Task: estimate the HSE06 result for a Na substitutional on Sr (NaSr) (12-fold site) in Ruddlesden–Popper Sr$_3$Ti$_2$O$_7$ [I4/mmm] (1 in 6).
Answer: theoretical widest gap near the Fermi level 2.978 eV, theoretical gap between filled and empty levels 0.000 eV, net spin moment of the cell 1 μB and largest spin moment on one atom 0.119 μB
Experimentally, undoped Sr3Ti2O7 (layered perovskite, I4/mmm) has a band gap of 3.2 eV.

Q: What does PBEsol give for Nb substituting for Si in SrSiO3 [Pm-3m] (7.14% Nb)?
A: The theoretical widest gap near the Fermi level is 3.080 eV and the theoretical gap between filled and empty levels is 0.000 eV.

Q: What does evGW0@r2SCAN give for a Co substitutional on In (CoIn) in In$_2$S$_3$ [R$\bar{3}$c] (1 in 12)?
A: The theoretical widest gap near the Fermi level is 1.521 eV and the theoretical gap between filled and empty levels is 1.521 eV.
Experiment gives undoped In2S3 (beta, tetragonal, I41/amd) a band gap of 2.0 eV (single crystal, optical absorption).

Q: What does MS1 give for Ba$_3$ZrFe$_2$O$_9$ [P$\bar{3}$m1] (remark: doubtful: the moment doesn't fit the electron count, so bands are partly filled on this k-mesh)?
A: The theoretical widest gap near the Fermi level is 0.294 eV and the theoretical gap between filled and empty levels is 0.000 eV.

Q: What does HSE06 give for an Al substitutional on Sn (AlSn) in PbSnS$_2$ [R$\bar{3}$m] (1 in 7)?
A: The theoretical widest gap near the Fermi level is 0.742 eV and the theoretical gap between filled and empty levels is 0.000 eV.
In the lab, undoped PbSnS2 (Pnma) shows an optical gap of 1.05 eV.

Task: estimate the HSE06 result for neutral antisite Te on the S sublattice (TeS) (site 1 of 3) in Cd$_4$Hg$_2$S$_5$Te [C222] (24-atom cell).
Answer: theoretical widest gap near the Fermi level 1.116 eV and theoretical gap between filled and empty levels 1.116 eV

Task: estimate the HSE06 result for a neutral Te monovacancy (VTe) (4-fold site) in K$_2$Te$_5$ [C2/m] (28-atom cell).
Answer: theoretical widest gap near the Fermi level 0.717 eV and theoretical gap between filled and empty levels 0.000 eV

Q: What does HSE06 give for a Rb atom occupying a K lattice site in potassium metathioborate (KBS2) [R-3c] (1 in 6)?
A: The theoretical widest gap near the Fermi level is 3.857 eV and the theoretical gap between filled and empty levels is 3.857 eV.

Q: What does sX-LDA give for a W substitutional on Bi (WBi) in Bi$_2$Ge$_3$O$_9$ [P6$_3$/m] (1 in 4) (remark: doubtful)?
A: The theoretical widest gap near the Fermi level is 2.176 eV.

Task: estimate the HSE06 result for I substituting for Br (5-fold site) in Li2MgBr4 [Cmmm] (3.12% I).
Answer: theoretical widest gap near the Fermi level 5.558 eV and theoretical gap between filled and empty levels 5.558 eV

Q: What does DD-PBE0 give for a neutral H vacancy in Cs4HF3 [Pm-3m] (32-atom cell)?
A: The theoretical widest gap near the Fermi level is 2.862 eV, the theoretical gap between filled and empty levels is 2.316 eV, the net spin moment of the cell is 1 μB and the largest spin moment on one atom is 0.024 μB.

Task: estimate the r²SCAN result for a neutral Cd monovacancy (VCd) (site 2 of 3) in Cd$_3$Hg$_3$Se$_2$Te$_4$ [P1] (24-atom cell).
Answer: theoretical widest gap near the Fermi level 0.745 eV and theoretical gap between filled and empty levels 0.000 eV

Q: What does HSE06 give for a Si substitutional on P (SiP) in AgZnPO$_4$ [I$\bar{4}$] (1 in 5)?
A: The theoretical widest gap near the Fermi level is 3.082 eV, the theoretical gap between filled and empty levels is 0.289 eV, the net spin moment of the cell is 1 μB and the largest spin moment on one atom is 0.125 μB.

Task: estimate the HSE06 result for an Ag substitutional on Ir (AgIr) in arsenopyrite-type IrN$_2$ (1 in 16).
Answer: theoretical widest gap near the Fermi level 0.342 eV and theoretical gap between filled and empty levels 0.342 eV

Q: What does DD-RSH-CAM give for A-type Y$_2$O$_3$?
A: The theoretical widest gap near the Fermi level is 7.124 eV and the theoretical gap between filled and empty levels is 7.124 eV.
Measurements on Y2O3 (Ia-3) find a band gap of 5.5 eV.

Task: estimate the HSE06 result for In$_2$GaAl$_3$P$_6$ [Pm].
Answer: theoretical widest gap near the Fermi level 2.201 eV and theoretical gap between filled and empty levels 2.201 eV

Q: What does PBEsol give for a P substitutional on O (PO) (next to 1 Mg and 2 Mo) in wolframite-type MgMoO$_4$ (12.5% P)?
A: The theoretical widest gap near the Fermi level is 1.033 eV and the theoretical gap between filled and empty levels is 0.000 eV.
When MgMoO4 (C2/m) is measured, the optical gap is 4.97 eV (the energy at which the edge's Urbach tails converge, from 100 to 500 K, by optical absorption, on a single crystal).

Q: What does DD-RSH-CAM give for a neutral Na monovacancy (VNa) in Na$_2$H$_4$AlO$_4$Cl [P4/nmm] (48-atom cell)?
A: The theoretical widest gap near the Fermi level is 7.048 eV, the theoretical gap between filled and empty levels is 1.302 eV, the net spin moment of the cell is 1 μB and the largest spin moment on one atom is 0.127 μB.

Task: estimate the HSE06 result for a Br substitutional on O (BrO) (site 4 of 8) in SiO$_2$ [C2/m] (1 in 24).
Answer: theoretical widest gap near the Fermi level 2.332 eV, theoretical gap between filled and empty levels 2.165 eV, net spin moment of the cell 1 μB and largest spin moment on one atom 0.273 μB
Experiment gives undoped SiO2 (phase not stated) a band gap of 9.0 eV (indirect).

Q: What does r²SCAN give for a La substitutional on Sc (LaSc) in perovskite YScO$_3$ (1 in 8)?
A: The theoretical widest gap near the Fermi level is 4.643 eV and the theoretical gap between filled and empty levels is 4.643 eV.
Experimentally, YScO3 (phase not stated) has a band gap of 5.8 eV (film, co-sputtered on Ge).

Q: What does r²SCAN give for In$_2$Ga$_3$Al$_3$Sb$_8$ [P1]?
A: The theoretical widest gap near the Fermi level is 0.468 eV and the theoretical gap between filled and empty levels is 0.468 eV.

Q: What does HSE06 give for a Cl substitutional on S (ClS) (site 2 of 2) in Cd$_8$S$_2$Se$_5$Te [Cm] (1 in 4)?
A: The theoretical widest gap near the Fermi level is 0.970 eV and the theoretical gap between filled and empty levels is 0.000 eV.

Q: What does PBEsol give for In$_3$Ga$_4$P$_7$ [R3m] (remark: doubtful: it relaxed to a cell whose proportions differ from the given one's by over 8%)?
A: The theoretical widest gap near the Fermi level is 0.733 eV and the theoretical gap between filled and empty levels is 0.733 eV.

Task: estimate the HSE06 result for InAl$_4$P$_4$Sb [R3m].
Answer: theoretical widest gap near the Fermi level 0.924 eV and theoretical gap between filled and empty levels 0.924 eV